Simulation summary

crystal & symmetry & measured & theory & remark & net magnetic moment [μB per atom] \\
\hline
cubic potassium trithioantimonate(III) & P2$_1$3, #198 & - & r2SCAN meta-GGA & - & 0.00 \\
tetragonal BaNdGaO$_4$ & I4mm, #107 & - & r2SCAN meta-GGA & 4f moments left out & 0.00 \\
rhombohedral Pr$_4$GaSe$_3$ & R$\bar{3}$m, #166 & - & r2SCAN meta-GGA & 4f moments left out & 0.00 \\
GaSiO3 & P1 & - & HSE06 hybrid DFT & - & 0.00 \\
Rb2TeO4 & P21/c & - & r2SCAN+rVV10 & - & 0.00 \\
yavapaiite-type BaGe(PO$_4$)$_2$ & - & - & r2SCAN0 & - & 0.00 \\
DySF & P4/nmm & - & r2SCAN+rVV10 & 4f moments left out & 0.00 \\
rhombohedral ZnInAlS$_4$ & R3m, #160 & - & r2SCAN+rVV10 & - & 0.00 \\
Sr2TmBiO6 & P21/c & - & r2SCANh & 4f moments left out & 0.00 \\
γ-Nb$_4$N$_3$ & - & - & r2SCAN+rVV10 & - & 0.00 \\
tetragonal BaSrCu$_4$V$_4$O$_{16}$ & I$\bar{4}$2d, #122 & - & r2SCAN+U & - & 0.00 \\
hexagonal Mg$_2$Sn$_3$O$_8$ & P6$_3$mc, #186 & - & HSE06 hybrid DFT & - & 0.00 \\
monoclinic Co$_4$MnS$_8$ & C2/m, #12 & - & r2SCAN meta-GGA & - & 0.25 \\
double perovskite MoFeCa$_2$O$_6$ & - & saturation moment per atom = 0.37 μB (monoclinic double perovskite, ceramic, SQUID magnetometry) & r2SCAN meta-GGA & - & 0.40 \\
trigonal Ir$_2$Ag & P$\bar{3}$m1, #164 & - & r2SCAN meta-GGA & - & 0.00 \\
rhombohedral KMgAsO$_4$ & R$\bar{3}$, #148 & - & r2SCAN meta-GGA & - & 0.00 \\
wurtzite-stannite copper zinc silicon selenide & - & - & r2SCAN+rVV10 & - & 0.00 \\
trigonal Ca$_2$Ga$_2$SeS$_4$ & P$\bar{3}$m1, #164 & - & HSE06+D3 & - & 0.00 \\
orthorhombic K$_2$NaInSb$_2$ & Cmce, #64 & - & r2SCAN+rVV10 & - & 0.00 \\
tetragonal La$_3$Ta$_2$N$_6$ & I4/mmm, #139 & - & optB86b-vdW & - & 0.00 \\
BiZrO4 & P-1 & - & r2SCAN meta-GGA & - & 0.00 \\
orthorhombic CaYZn$_4$ & Immm, #71 & - & r2SCAN meta-GGA & - & 0.00 \\
orthorhombic K$_2$CuTaSe$_4$ & Fddd, #70 & - & r2SCAN meta-GGA & - & 0.00 \\
hexagonal TbPdCu$_4$ & P$\bar{6}$m2, #187 & - & r2SCAN meta-GGA & 4f moments left out & 0.00 \\
orthorhombic Ba$_2$Ta$_2$O$_7$ & Cmcm, #63 & - & HSE06 hybrid DFT & - & 0.00 \\
α-NaFeO2-type SrHfN$_2$ & R$\bar{3}$m, #166 & - & r2SCAN meta-GGA & - & 0.00 \\
trigonal KGaPH & P3m1, #156 & - & r2SCAN+rVV10 & - & 0.00 \\
tetragonal LaTh & P4/mmm, #123 & - & r2SCAN+rVV10 & - & 0.00 \\
Sc3Rh4 & R-3 & - & r2SCAN+rVV10 & - & 0.00 \\
orthorhombic La$_2$Cu$_2$O$_5$ & Pbam, #55 & - & r2SCAN+U & - & 0.00 \\
monoclinic LiBi$_3$O$_6$ & P2$_1$/c, #14 & - & r2SCANh & - & 0.00 \\
rhombohedral Pt$_4$Ag & R$\bar{3}$m, #166 & - & optB86b-vdW & - & 0.00 \\